Cu<sub>2</sub>GeS<sub>3</sub> in #44, (010)-oriented surface, slab thickness = 5.5 Å
functional: HSE06
computed bandgap energy: 0.9 eV
experimental value: bulk Cu2GeS3 (Cc): band gap = 1.59 eV (exciton photoluminescence)

Ta2Nb3Fe in Cm
functional: HSE12s
computed bandgap energy: 0.0 eV